ordered Cd0.5Zn0.5S0.5Se0.5 in No. 156 by HSE06+D3(BJ) => calculated max. energy gap near EF 2.030 eV, calculated energy gap between occupied and unoccupied states 2.030 eV [experiment: Cd0.5Zn0.5S0.5Se0.5 (wurtzite, P63mc): band gap = 2.43 eV (film, 300 K, optical transmission)]
Cd2MgS3 in No. 156 by GGA-PBEsol => calculated max. energy gap near EF 1.498 eV, calculated energy gap between occupied and unoccupied states 1.498 eV
CaF2 in No. 225 by PBE0@PBE => calculated max. energy gap near EF 10.28 eV, calculated energy gap between occupied and unoccupied states 10.28 eV [experiment: band gap = 12.5 eV]
SiGe15 in P3m1 by r²SCAN => calculated max. energy gap near EF 0.325 eV, calculated energy gap between occupied and unoccupied states 0.325 eV
Cd2MnS3 in P3m1, P substituting for S (next to 3 Cd and 1 Mn), 1 in 12 by r²SCAN (remark: not the ground state) => calculated max. energy gap near EF 0.977 eV, calculated energy gap between occupied and unoccupied states 0.000 eV
GaAl2PAs2 in P3m1, Ge substituting for As (next to 4 Al), 1 in 8 by GGA-PBEsol => calculated max. energy gap near EF 0.901 eV, calculated energy gap between occupied and unoccupied states 0.000 eV
Ba2BiTaO6 in R-3 by DFT-LDA => calculated max. energy gap near EF 2.407 eV, calculated energy gap between occupied and unoccupied states 2.407 eV [experiment: Ba2BiTaO6 (R-3): band gap = 3.2 eV (film, 40 nm, optical absorption)]
ScInGaN3 in No. 156 by GGA-PBE => calculated max. energy gap near EF 1.640 eV, calculated energy gap between occupied and unoccupied states 1.640 eV
GaAlO3 in No. 148, neutral O self-interstitial (O_i), supercell size: 40 atoms by HSE06@PBE => calculated max. energy gap near EF 5.438 eV, calculated energy gap between occupied and unoccupied states 5.438 eV [experiment: GaAlO3 (alloy, R-3c): band gap = 6.45 eV (film, XPS energy-loss onset)]
SnHfO4 in No. 65 by GGA-PBEsol => calculated max. energy gap near EF 2.291 eV, calculated energy gap between occupied and unoccupied states 2.291 eV
spinel CdIn2O4 in No. 227, In-site Ti (TiIn), 1 out of 8 by GGA-PBE => calculated max. energy gap near EF 1.073 eV, calculated energy gap between occupied and unoccupied states 0.000 eV
In6PAs5 in No. 6, As-site Sb (SbAs) (site 4 of 5), 1 out of 10 by HSEsol => calculated max. energy gap near EF 0.294 eV, calculated energy gap between occupied and unoccupied states 0.294 eV